{"formula": "FeMoB₂", "sg": "Pmc2₁", "case": "+1% equibiaxial strain in (100)", "xc": "DFT (PBEsol)", "average DOS within approximately ±0.2 eV of the Fermi level [states/eV per atom]": 0.641, "spin polarization ratio near the Fermi energy [%]": -40.22, "largest local magnetic moment (spin contribution) [μ_B]": 1.398, "E_strained − E_unstrained [meV/atom]": 3.124, "mean in-plane stress (negative in compression) [GPa]": 5.574}
{"formula": "TiWRh2", "sg": "P4/mmm", "case": "-0.8% biaxial strain in the (001) plane", "xc": "DFT (PBE)", "average DOS within approximately ±0.2 eV of the Fermi level [states/eV per atom]": 0.891, "average Fermi velocity [10⁵ m/s]": 3.964, "E_strained − E_unstrained [meV/atom]": 2.337, "mean in-plane stress (negative in compression) [GPa]": -3.213}
{"formula": "fcc Ni", "experiment": "ordered moment = 0.6 μB (for Ni, reduced to saturation at 0 K)", "xc": "DFT (PBEsol)", "average DOS within approximately ±0.2 eV of the Fermi level [states/eV per atom]": 1.620, "average Fermi velocity [10⁵ m/s]": 2.935, "spin polarization ratio near the Fermi energy [%]": -79.21, "largest local magnetic moment (spin contribution) [μ_B]": 0.695}
{"formula": "CsCl-type CuSc", "xc": "DFT (r2SCAN)", "average DOS within approximately ±0.2 eV of the Fermi level [states/eV per atom]": 0.651, "average Fermi velocity [10⁵ m/s]": 5.240}
{"formula": "fcc Ir", "experiment": "melting point = 2719 K (fcc)", "xc": "DFT (PBEsol)", "average DOS within approximately ±0.2 eV of the Fermi level [states/eV per atom]": 0.898, "average Fermi velocity [10⁵ m/s]": 8.019, "T_m [K]": 2627}
{"formula": "VHfSi₂", "sg": "R-3m", "case": "cell parameters taken from HfTaSi₂", "xc": "TPSS", "average DOS within approximately ±0.2 eV of the Fermi level [states/eV per atom]": 0.743, "average Fermi velocity [10⁵ m/s]": 2.939}
{"formula": "Li2Ga2Se3Te", "sg": "R3m", "case": "on the lattice of In2Ga2Se3Te", "xc": "PBE+D3(BJ)", "average DOS within approximately ±0.2 eV of the Fermi level [states/eV per atom]": 0.785}
{"formula": "Pd2CuIn", "sg": "P-6m2", "xc": "DFT (PBEsol)", "average DOS within approximately ±0.2 eV of the Fermi level [states/eV per atom]": 0.182, "average Fermi velocity [10⁵ m/s]": 5.191}
{"formula": "OsBC", "sg": "P6₃mc", "xc": "DFT (PBE)", "average DOS within approximately ±0.2 eV of the Fermi level [states/eV per atom]": 0.493}
{"formula": "L12 Ni₃Pt", "xc": "LAK", "average DOS within approximately ±0.2 eV of the Fermi level [states/eV per atom]": 1.113, "average Fermi velocity [10⁵ m/s]": 2.942, "spin polarization ratio near the Fermi energy [%]": -75.05, "largest local magnetic moment (spin contribution) [μ_B]": 0.979}
{"formula": "SnReSTe3", "sg": "P3m1", "xc": "rev-vdW-DF2", "average DOS within approximately ±0.2 eV of the Fermi level [states/eV per atom]": 0.634}
{"formula": "Al₂PtTi", "sg": "Fm-3m", "case": "cell parameters taken from TiNiAl₂", "xc": "DFT (PBEsol)", "average DOS within approximately ±0.2 eV of the Fermi level [states/eV per atom]": 0.581, "average Fermi velocity [10⁵ m/s]": 3.063, "spin polarization ratio near the Fermi energy [%]": 79.51, "largest local magnetic moment (spin contribution) [μ_B]": 1.968}
{"formula": "Ru₆NbAl", "sg": "P4/mmm", "case": "+3.6% (001) biaxial strain, out-of-plane dimension fixed", "xc": "DFT (r2SCAN)", "average DOS within approximately ±0.2 eV of the Fermi level [states/eV per atom]": 1.415, "E_strained − E_unstrained [meV/atom]": 59.87, "mean in-plane stress (negative in compression) [GPa]": 17.51}
{"formula": "WZrN₂", "sg": "Imm2", "xc": "DFT (PBE)", "remark": "doubtful", "average DOS within approximately ±0.2 eV of the Fermi level [states/eV per atom]": 0.040}
{"formula": "BiSbGa₂Te₆", "sg": "Pm", "case": "-2.25% strain along the [010] axis, no transverse cell relaxation", "xc": "vdW-DF-cx", "average DOS within approximately ±0.2 eV of the Fermi level [states/eV per atom]": 0.361}
{"formula": "LiCu4PBi2", "sg": "P4/mmm", "xc": "DFT (PBEsol)", "average DOS within approximately ±0.2 eV of the Fermi level [states/eV per atom]": 0.309}
{"formula": "In2MnFeO6", "sg": "P-6m2", "case": "+3.38% shear strain between [0001] and [1-100]", "xc": "DFT (PBE)", "remark": "doubtful", "average DOS within approximately ±0.2 eV of the Fermi level [states/eV per atom]": 0.129, "spin polarization ratio near the Fermi energy [%]": -21.93}
{"formula": "Ru₂WNb₂Ta", "sg": "P4mm", "case": "+0.75% equibiaxial strain in (110)", "xc": "TPSS", "average DOS within approximately ±0.2 eV of the Fermi level [states/eV per atom]": 0.844}
{"formula": "ordered CdS₀.₅Se₀.₅", "sg": "R-3m", "xc": "PBEsol+SOC", "remark": "doubtful", "average DOS within approximately ±0.2 eV of the Fermi level [states/eV per atom]": 0.130}
{"formula": "Sn₂Ag₃Ni₃", "sg": "R3m", "case": "external pressure of 20 GPa", "xc": "r²SCAN+SOC", "average DOS within approximately ±0.2 eV of the Fermi level [states/eV per atom]": 0.400}
{"formula": "Ba2CaWSe6", "sg": "I4/m", "xc": "DFT (PBE)", "remark": "doubtful", "average DOS within approximately ±0.2 eV of the Fermi level [states/eV per atom]": 0.180}
{"formula": "ordered SnS₀.₅SeTe₀.₅", "sg": "P3m1", "xc": "rSCAN", "average DOS within approximately ±0.2 eV of the Fermi level [states/eV per atom]": 0.448}
{"formula": "ordered TiTa₀.₅Nb₀.₅Ru₂", "sg": "P4/mmm", "case": "+1.6% equibiaxial strain in (001)", "xc": "DFT (PBE)", "remark": "doubtful", "average DOS within approximately ±0.2 eV of the Fermi level [states/eV per atom]": 0.829, "E_strained − E_unstrained [meV/atom]": 7.495}
{"formula": "VTiSi₄", "sg": "Amm2", "xc": "DFT (PBE)", "average DOS within approximately ±0.2 eV of the Fermi level [states/eV per atom]": 0.489}
{"formula": "Al₂In₂N₃P", "sg": "Pmm2", "case": "-1.5% [100] uniaxial strain", "xc": "DFT (LDA)", "average DOS within approximately ±0.2 eV of the Fermi level [states/eV per atom]": 0.092, "E_strained − E_unstrained [meV/atom]": 1.686, "stress along the uniaxial loading direction (positive for tension) [GPa]": -2.285}
{"formula": "BiAgO₃", "sg": "R-3", "xc": "DFT (r2SCAN)", "remark": "doubtful", "average DOS within approximately ±0.2 eV of the Fermi level [states/eV per atom]": 0.155}
{"formula": "Zr2CTl", "sg": "P63/mmc", "xc": "DFT (r2SCAN)", "average DOS within approximately ±0.2 eV of the Fermi level [states/eV per atom]": 0.280, "G_H [GPa]": 81.79, "Young's modulus (Voigt–Reuss–Hill average) [GPa]": 201.5, "C11 [GPa]": 261.9, "C12 [GPa]": 69.75, "C13 [GPa]": 60.73}
{"formula": "Ag3BO3", "sg": "R32", "case": "-1.2% uniaxial strain along [0001]", "xc": "DFT (r2SCAN)", "remark": "doubtful: the average over energy may be far from the value at the Fermi level itself, and can even change the other way", "average DOS within approximately ±0.2 eV of the Fermi level [states/eV per atom]": 0.199}
{"formula": "CuAl", "sg": "R-3m", "case": "+1% (10-10) biaxial strain, out-of-plane dimension fixed", "xc": "DFT (r2SCAN)", "average DOS within approximately ±0.2 eV of the Fermi level [states/eV per atom]": 0.301}
{"formula": "IrMoGe₂", "sg": "P2₁", "case": "-2.4% equibiaxial strain in (001)", "xc": "DFT (PBEsol)", "average DOS within approximately ±0.2 eV of the Fermi level [states/eV per atom]": 0.611, "E_strained − E_unstrained [meV/atom]": 10.07, "mean in-plane stress (negative in compression) [GPa]": -4.979}
{"formula": "Ni2In-type InCu₂", "xc": "DFT (r2SCAN)", "average DOS within approximately ±0.2 eV of the Fermi level [states/eV per atom]": 0.173}
{"formula": "BiAuAg₂", "sg": "F-43m", "xc": "revPBE", "remark": "doubtful: the k-mesh, or the interpolation on it, may be too coarse", "average DOS within approximately ±0.2 eV of the Fermi level [states/eV per atom]": 0.492, "average Fermi velocity [10⁵ m/s]": 6.868}